1. CoS$_3$Y in Pm$\bar{3}$m: WC+SOC (remark: doubtful) largest spin moment on one atom 0.223 μB
2. NiPS$_3$ in C2/m, +1.5% biaxial strain in the (001) plane, other dimensions held: r²SCAN+rVV10 largest spin moment on one atom 1.427 μB; vs experiment: unstrained NiPS3 (monoclinic layered honeycomb, C2/m): ordered moment = 1.05 μB (for Ni, quoted from earlier experiment)